Experimentally, unstrained BaSiN2 (Cmce) has an optical gap of 4.1 eV (roughly, at an unstated temperature). When BaSiN₂ [I-42d] ((110)-plane biaxial strain: +0.8%) is calculated with evGW0@r2SCAN, the calculated lowest direct band-gap energy E_dir is 3.715 eV.
We ran HSE06 on Ag₂PtF₆ [R-3] ([1-100]–[0001] shear strain: +0.75%) (remark: doubtful: it relaxed to a cell whose proportions differ from the given one's by over 8%) and found that its calculated lowest direct band-gap energy E_dir is 4.518 eV, its energy relative to the unstrained structure is -0.011 meV atom⁻¹ and its shear stress τ is 0.024 GPa.